Computed values

According to GGA-PBE, a neutral Te vacancy in zinc-blende CdTe in F-43m (32-atom cell, Cd-rich) (remark: doubtful: it includes the strain energy of another functional's geometry) has an E_form of 0.74 eV.

At the PBE+D4 level, GaAl4Sb5 (gallium aluminum antimonide) in Imm2, no. 44 shows a formation energy per atom of -0.10 eV/atom.

At the GGA-PBE level, a nitrogen dopant on a carbon site (next to 6 Nb) in Hf3Nb3Al2C4 (hafnium niobium aluminum carbide) in P-3m1, no. 164 (sublattice concentration 1/12) shows an energy of substitution of -0.58 eV.

According to HSE06@PBE, a (10-10) film of ZnS (zinc sulfide) (thickness of about 10 Å, with substitution of the outermost S by O) has a theoretical energy gap of 2.75 eV.

According to optB88-vdW, neutral interstitial hydrogen in cubic Li2S (48-atom supercell) (remark: doubtful) has a theoretical largest spacing between adjacent energy levels near the Fermi level of 1.891 eV.

According to GGA-PBEsol, Al4InGaN6 in Cm has an average distance d_avg from Al to the 4 nearest atoms of 1.896 Å and an average distance d_avg from In to the 4 nearest atoms of 2.142 Å.

At the revPBE level, a hcp Fe(10-10) slab (d_slab = 4.3 Å) (remark: doubtful) shows a WF of 4.47 eV. As measured, Fe (phase not stated) has a work function of 4.68 eV (one particular crystal face).

According to PET-OMat-S (machine-learned potential), a sheet of CeTe3 (cerium telluride) in Cmcm, no. 63 (1-layer) (remark: doubtful: it includes the strain energy of another functional's geometry) has a formation energy per atom of -0.98 eV/atom.

At the MACE-MPA-0 (machine-learned potential) level, a mercury dopant on a magnesium site in Mg-Al compound Mg2Al5 in I4/mmm, no. 139 (sublattice concentration 1/10) shows an energy of substitution of 0.15 eV.

According to GGA-PBE, a neutral V-on-Hf antisite in HfVO4 in Pmn21 (24-atom cell) has a total spin moment per cell of 4.998 Bohr magnetons and a maximum spin magnetic moment on a single atom of 1.374 Bohr magnetons.

At the PET-OMAD-S (machine-learned potential) level, a B2 CsCl(110) slab (d_slab = 11.5 Å) shows an E_surf of 0.16 J m⁻².

At the rev-vdW-DF2 level, a sheet of In4TeSeS2 in Pm (1 layer) shows a formation energy per atom of -0.42 eV/atom.

At the GGA-PBEsol level, the (100) surface of Ga3PAs2 in Pmn21 (5.9 Å film) shows a VBM depth below vacuum of 5.14 eV.

According to GGA-PBEsol, MgZn4CdO6 (magnesium zinc cadmium oxide) in Cm, no. 8 has a cell volume per atom of 12.5 Å³/atom.

At the GGA-PBE level, SnO2 in P6222 shows a formation energy per atom of -1.26 eV/atom. When SnO2 (rutile, P42/mnm) is measured, the formation enthalpy is -138.8 kcal/mol.

According to PBE0@PBE, the (100) surface plane of GaAlN2 (gallium aluminum nitride) in P-4m2, no. 115 (d_slab = 7.9 Å) has a theoretical Eg (direct) of 4.161 eV.

According to GGA-PBEsol, Cr2Se3 (chromium selenide) in R-3, no. 148 has a maximum spin magnetic moment on a single atom of 2.648 Bohr magnetons. Measurements on Cr2Se3 (R-3) find an ordered moment of 2.6 μB (for Cr, 6.5 K, quoted from the magnetic structure study of Adachi et al.).

According to MACE-MPA-0 (machine-learned potential), a NiTeSe(11-20) slab in P3m1, no. 156 (d_slab = 9.3 Å) has an E_surf of 0.58 J m⁻².

At the GGA-PBEsol level, Se substituting for As in InGa2AsSb2 in P3m1 (1 in 4) shows a DOS within ~0.4 eV of EF of 0.143 states/eV per atom.

At the GGA-PBEsol level, an aluminum dopant on a silicon site (site 1 of 4) in TiTaSi4 (titanium tantalum silicide) in C2, no. 5 (sublattice concentration 1/20) shows a lattice parameter a of 3.527 Å, a lattice parameter b of 13.50 Å, a c of 3.600 Å, a mean distance between the dopant and its 6 nearest neighbours of 2.573 Å and a ΔV/V (per-atom volumes) of 0.104 %.

At the MACE-MPA-0 (machine-learned potential) level, Mg2SSe in R-3m, no. 166 shows a cell volume per atom of 19.3 Å³/atom.

According to PBE0@PBE, GaAl2As3 (gallium aluminum arsenide) in P3m1, no. 156 has a theoretical Eg (direct) of 2.571 eV.

At the PW91 level, demicheleite-(Cl) (BiSCl) in Pnma, no. 62 shows a theoretical energy gap of 1.78 eV. As measured, it has a band gap of 1.89 eV (SbSI type).

At the LDA (VWN) level, the (100) surface of GaAl in Aem2 (13.7 Å film) (remark: doubtful) shows a DOS within ~0.2 eV of EF of 0.247 states/eV per atom.